Calculated properties

Compound & Space group & expt. & Functional & Bulk modulus K [GPa] \\
\hline
IrRhHgGa & F-43m & - & HSE06 hybrid DFT & 205 \\
Zn4S3Te & Cm & - & Stillinger-Weber (force field) & 86 \\
Sc2N & P63mc & - & MACE-MPA-0 (machine-learned potential) & 94 \\
CuCNTe & P6_3mc & - & PET-OMat-S (machine-learned potential) & 35 \\
monoclinic hafnium dioxide & P2_1/c & bulk modulus = 195 GPa (X-ray diffraction under pressure) & PET-OMAD-S (machine-learned potential) & 195 \\
Ga4As3Bi & P-43m & - & PET-OMAD-S (machine-learned potential) & 55 \\
Sc2RuIr & P4/mmm & - & GGA-PBEsol & 170 \\
Cd2Mg3ZnSe6 & P1 & - & GGA-PBEsol & 51 \\
Na2AsPS4 & P1 & - & PET-OMat-S (machine-learned potential) & 16 \\
GaB2NSb2 & P3m1 & - & PET-OMAD-S (machine-learned potential) & 101 \\
BaHfAs2 & R-3m & - & GGA-PBEsol & 70 \\
V3Cu & Cmmm & - & PET-OMAD-S (machine-learned potential) & 172 \\